Simulation summary

SevenNet-0 (machine-learned potential) predicts that Ge5Ni8Si3 [Pm, no. 6] has a G_VRH of 32.09 GPa, a polycrystalline Young's modulus (Hill) of 89.50 GPa, a Voigt-Reuss-Hill Poisson ratio ν_VRH of 0.395, a longitudinal sound velocity vl (polycrystalline) of 5.032 km s⁻¹, a polycrystalline shear wave velocity of 2.100 km s⁻¹ and a ΘD (elastic) of 300.2 K.

PBE predicts that Al2As2GaP [I-4m2, no. 119] ((001)-plane biaxial strain: +2%) has a lowest zone-centre optic mode frequency (negative when imaginary) of 84.50 1/cm.

PBEsol predicts that As3Ga7P4 [Cm, no. 8] has a V/N of 21.1 A^3/atom.

PBEsol predicts that h-ScN [P63/mmc] has a V/N of 13.2 A^3/atom. As measured, ScN (Fm-3m) has a volume of 10.94 Å³/atom (diffraction).